## rock-salt ScN (Fm-3m)
DFT (PBEsol) results
B0: 214 GPa
experiment: bulk modulus = 221 GPa (powder, synchrotron XRD in a diamond anvil cell to 53.9 GPa)

## ordered Sn0.75Ge0.25Te (R3m), +2.4% biaxial strain in the (10-10) plane, other dimensions held
PET-OMat-S (machine-learned potential) results
total energy per atom referenced to zero strain: 7.157 meV atom⁻¹
mean in-plane stress σ∥ (positive = tensile): 1.394 GPa

## TaVO5 (P21/m)
r2SCAN+rVV10 results
average electron effective mass: 2.82 m_e

## Na2Pb6BiSbO12 (R-3)
rSCAN results
theoretical band gap: 1.4 eV

## cadmium(II) chloride, two-dimensional crystal, +1% biaxial strain in its plane
PW91 results
total energy per atom referenced to zero strain: 0.746 meV atom⁻¹
mean normal membrane stress (tension positive): 0.381 N/m

## Pb2SnSe3 (P-3m1)
DFT-LDA results
average volume per atom: 27 Å3/atom

## HfSnO4 (P21/m)
DFT (PBE) results
D_calc: 8.414 g cm⁻³
mean nearest-neighbour distance: 2.062 Å
unit-cell edge length a: 5.490 Å
b-axis lattice constant: 3.485 Å
unit-cell parameter c: 7.629 Å
lattice parameter β (conventional cell): 102.3 °

## TiTaRu4 (F-43m), on the lattice of TiTaNi4
DFT (PBE) results
mean nearest-neighbour distance: 2.517 Å
Ru-site bond length averaged over the 6 nearest neighbours: 2.384 Å

## W2ReS6, two-dimensional crystal
AM05 results
remark: doubtful: it includes the strain energy of another functional's geometry
formation enthalpy: -0.6 eV atom⁻¹

## GdB5C (P4mm)
MACE-MPA-0 (machine-learned potential) results
C11: 413.4 GPa
C12: 88.25 GPa
C13: 80.35 GPa
C33: 446.6 GPa
C44: -79.43 GPa

## ordered Ge0.25Si0.75O2 (P3m1)
MACE-MPA-0 (machine-learned potential) results
average volume per atom: 18 Å3/atom

## IGZO (R3m), +2% biaxial strain in the (0001) plane
DFT (PBE) results
remark: doubtful
hole effective mass mh* harmonically averaged over directions: 0.966 m_e

## magnesium silicon nitride (P3m1)
DFT (PBE) results
average volume per atom: 11 Å3/atom

## HfSSe (P3m1)
optB88-vdW results
B0: 37 GPa

## Hf4C3N (R-3m), +1% biaxial strain in the (0001) plane
DFT (PBE) results
average volume per atom: 13 Å3/atom

## AlB2-type ZrB2 (P6/mmm)
DFT (PBEsol) results
remark: without LO-TO splitting
maximum zone-center phonon frequency (no LO-TO splitting): 789 cm^-1

## Na2TiWO6 (P4/mmm)
PET-MAD-S 1.6 (machine-learned potential) results
lowest zone-centre optic mode frequency (negative when imaginary): -172.8 cm^-1

## tetragonal potassium hexachlorostannate(IV), -3% uniaxial strain along [001]
DFT-LDA results
remark: doubtful
hole effective mass mh* harmonically averaged over directions: 1.415 m_e

## LiFeNbO4 (Imma), no spin
DFT-LDA results
remark: doubtful: it includes the strain energy of another functional's geometry
energy difference E − E(FM start): 7.55 meV per Fe atom

## cubic SrHfO3 (Pm-3m), at 9 GPa
GW (G0W0 from PBE) results
theoretical smallest direct gap: 5.879 eV
experiment: SrHfO3 (Pnma): band gap = 6.1 eV (film, spectroscopic ellipsometry)

## Nb2CN (P4/mmm), +1.5% shear strain between [001] and [110]
r2SCAN meta-GGA results
mean nearest-neighbour distance: 2.222 Å
distance from nitrogen to the closest atom in its first coordination shell: 2.222 Å
largest N–ligand distance in the first coordination shell: 2.224 Å

## Al3SbAs2 (P3m1), on the lattice of Ga3SbAs2
PET-OMAD-S (machine-learned potential) results
remark: without LO-TO splitting
maximum zone-center phonon frequency (no LO-TO splitting): 359 cm^-1

## Zr2V3N5 (R-3m), -0.75% uniaxial strain along [0001]
DFT (PBE) results
mean lateral strain ε_lat: 0.217 %

## AgBiS2 (R-3m), +3.6% uniaxial strain along [11-20], other dimensions held
r2SCAN meta-GGA results
theoretical band gap: 0.5 eV
experiment: unstrained AgBiS2 (alloy, Fm-3m): band gap = 0.79 eV (photothermal deflection spectroscopy)